First-principles data

compound & symmetry & system & theory & remark & result & expt. \\
\hline
ZnGa4As4S & R3m & - & DFT-LDA & - & formation energy -0.43 eV per atom & - \\
ordered Cd0.5Zn0.5Se0.5Te0.5 & R3m & - & PET-OMAD-S (machine-learned potential) & - & bulk modulus 50 GPa & - \\
Cd4Se3O & P-43m & - & PBEsol+D3 & - & volume 23.9 Å³ per atom & - \\
ordered HfSn0.5Ge0.5O4 & Cmm2 & - & WC & - & hole mass (harmonic mean over directions) 1.791 m_e & - \\
LaPt3Al2 & P6/mmm & - & GGA-PBEsol & - & volume 17.9 Å³ per atom & - \\
HfSiO4 (hafnium(IV) silicate) & I4_1/amd & +1% uniaxial strain parallel to [001] & GGA-PBEsol & without LO-TO splitting & highest zone-center phonon frequency 1008 cm⁻¹ & unstrained HfSiO4 (I41/amd): highest zone-centre phonon = 1018 cm⁻¹ (Raman spectroscopy) \\
Au2MnGeSe4 & I-42m & - & GGA-PBEsol & - & calculated band gap 0.00 eV & - \\
ScNb2B4 & Immm & - & BEEF-vdW & - & density of states within about 0.2 eV of the Fermi level 0.232 states/eV per atom & - \\
La5Te & P4/mmm & - & PET-OMat-S (machine-learned potential) & - & bulk modulus 30 GPa & - \\
1T-Sc2CCl2 & P-3m1 & - & r²SCAN+D3(BJ) & - & density 3.195 g/cm³; mean distance to the nearest neighbour 2.428 Å; lattice constant a 3.424 Å; lattice constant c 8.850 Å; mean distance from the Cl site to its 3 nearest neighbours 2.581 Å & a = 3.399, c = 8.858 Å (1T) \\
ordered Ba0.75Ca0.25Se & P4/mmm & -3% uniaxial strain parallel to [110] & GGA-PBEsol & without LO-TO splitting & highest zone-center phonon frequency 185 cm⁻¹ & - \\
FeNi7 & Fm-3m & - & GGA-PBEsol & - & volume 10.5 Å³ per atom & - \\
LaLuNSeF & C2/m & - & r²SCAN & - & formation energy -2.59 eV per atom & - \\
CdBe4Te5 & I-4m2 & - & B3PW91 & - & calculated smallest direct gap 2.981 eV & - \\
Ta3W2Co & P4/mmm & - & r²SCAN & - & density 16.81 g/cm³; mean distance to the nearest neighbour 2.733 Å; lattice constant a 3.193 Å; lattice constant c 9.392 Å; mean distance from the Co site to its 8 nearest neighbours 2.701 Å & - \\
MnCdSe2 & R-3m & - & GGA-PBEsol & - & net magnetic moment 0.63 μB per atom & - \\
ordered In0.4Sc0.6N & C2/m & - & HSE & - & formation energy -1.12 eV per atom & - \\
Be4TeSe3 & Amm2 & - & r²SCAN+D3(BJ) & - & formation energy -0.71 eV per atom & - \\
MgCdZnO3 & P3m1 & +1.5% uniaxial strain parallel to [1-100] & r²SCAN & - & lattice constant a 3.349 Å; lattice constant c 8.323 Å; density 5.198 g/cm³; mean distance to the nearest neighbour 1.998 Å; shortest distance from O to its first shell of neighbours 1.942 Å; longest distance from O to its first shell of neighbours 2.205 Å & - \\
Li2HgSnTeSe3 & Cm & - & HISS & - & calculated band gap 1.76 eV & - \\
Sr2Cu & I4/mcm & - & GGA-PBEsol & - & density of states within about 0.2 eV of the Fermi level 0.845 states/eV per atom; shear modulus (Hill average) 11.25 GPa; Young's modulus (Hill average) 28.97 GPa; elastic constant C11 44.10 GPa; elastic constant C12 12.55 GPa; elastic constant C13 13.25 GPa & - \\
ScAgCuCd & F-43m & - & SevenNet-l3i5 (machine-learned potential) & - & shear modulus (Hill average) 16.89 GPa; Young's modulus (Hill average) 47.46 GPa; elastic constant C11 93.13 GPa; elastic constant C12 77.96 GPa; elastic constant C44 28.64 GPa; Poisson's ratio (Hill average) 0.405 & - \\
TaMoAuPt & Pmmm & - & SCAN+rVV10 & - & density of states within about 0.2 eV of the Fermi level 0.777 states/eV per atom; mean Fermi velocity 3.741 10⁵ m/s & - \\
Al2BP2As & P3m1 & - & WC & - & hole mass (harmonic mean over directions) 0.276 m_e & - \\